First-principles data

## La3TaS7 (Cmcm), +3% biaxial strain in the (001) plane, other dimensions held
PBEsol results
E(ε) − E(0): 18.92 meV per atom
mean in-plane stress σ∥ (positive = tensile): 4.355 GPa

## Co5CuAl4 (P4/mmm), pressure: 10 GPa
LDA results
mean density of states in a window of roughly ±0.2 eV centred on EF: 0.710 states/eV per atom
largest single-site spin moment (m_max): 0.021 Bohr magnetons

## Ru6Al5Si (Cmmm)
mBEEF results
remark: doubtful: it includes the strain energy of another functional's geometry
formation energy from the elements: -0.83 eV per atom

## NbB3 (R-3m)
HSE06 results
calculated band gap: 0.00 eV

## HfTaAl (P6_3/mmc)
r2SCAN results
elastic stiffness constant C33: 337.0 GPa
elastic stiffness constant C44: 66.56 GPa
Poisson's ratio from the Hill-averaged bulk and shear moduli: 0.273
polycrystalline longitudinal sound velocity: 4.710 km/s
speed of sound (shear waves, polycrystal): 2.632 km/s
elastic-constant Debye temperature TD: 331.8 K

## Fe6SiGe (P4/mmm), ferromagnetic order
r2SCAN results
mean density of states in a window of roughly ±0.2 eV centred on EF: 0.661 states/eV per atom
spin polarisation near the Fermi level: -35.63 %
largest single-site spin moment (m_max): 2.652 Bohr magnetons

## MgAl2O4 (magnesium aluminate) (R3m), [11-20] axis strained uniaxially by -2.4%
HSE06 results
calculated smallest direct gap: 6.663 eV
E(ε) − E(0): 5.155 meV per atom
uniaxial stress (tension positive): -7.414 GPa

## TaNbW2Ru4Co8 (I4mm)
OFR2 results
mean density of states in a window of roughly ±0.4 eV centred on EF: 0.875 states/eV per atom

## RuO4 (ruthenium tetroxide) (C2/c)
evGW0@r2SCAN results
calculated band gap: 5.19 eV

## ZnY2GeN4 (I-42m)
evGW0@PBEsol results
calculated band gap: 1.49 eV

## Ba2Zn7Cd (P-4m2)
SCAN results
mean density of states in a window of roughly ±0.2 eV centred on EF: 0.656 states/eV per atom

## ZrTa3Ge2 (Fmm2)
PBEsol results
calculated band gap: 0.00 eV

## Ge2SeTe (Pmn21), +2.4% biaxial strain in the (010) plane
B1WC results
calculated smallest direct gap: 1.270 eV

## Li3GaN2 (Ia-3)
r2SCAN results
remark: without LO-TO splitting
highest-frequency Γ mode without LO–TO splitting: 759 cm^-1

## MoMn2AlB4 (Pmmm)
r2SCAN results
volume per atom: 9.3 Å3/atom

## Y2CoNi3Si4 (P-4m2), +0.5% equibiaxial strain in (100)
PBEsol+DMFT results
largest long-lived d-shell local moment in the paramagnetic state: 0.333 Bohr magnetons
largest instantaneous d-shell magnetic moment: 1.421 Bohr magnetons
quasiparticle mass renormalisation: 1.287

## Pd3Cu3Au2 (Cmmm), +2% biaxial strain in the (001) plane, other dimensions held
LAK results
mean density of states in a window of roughly ±0.2 eV centred on EF: 0.371 states/eV per atom

## face-centered cubic argon, -0.8% equibiaxial strain in (111)
GLLB-SC results
me*: 0.64 m_0
experimental value: unstrained Ar (solid, Fm-3m): electron mass = 0.5 m_e (from Wannier series of Xe impurity, impurity exciton spectra)

## C20H8N2S4 (P2_1/c), pressure: 0.5 GPa
r2SCAN+D3(BJ) results
volume per atom: 11.2 Å3/atom
experimental value: C20H8N2S4 (P21/c) at ambient pressure: volume = 11.75 Å³/atom (173 K, diffraction)

## CrPtF6 (P-1), with the lattice vectors of CuPtF6
HISS results
harmonic average of the effective mass of holes over crystal directions: 2.167 m_0
largest single-site spin moment (m_max): 2.507 Bohr magnetons

## Hf2Al (I4/mmm)
r2SCAN results
formation energy from the elements: -0.28 eV per atom

## BaSrIrMg (R3m)
OFR2 results
remark: doubtful
mean Fermi velocity ⟨vF⟩: 3.301 10⁵ m/s

## wurtzite-derived Zn2PN3, [100] axis strained uniaxially by +1.2%
PBEsol results
volume per atom: 10.5 Å3/atom

## Mg4S2SeTe (P3m1)
HSE06 results
calculated band gap: 2.33 eV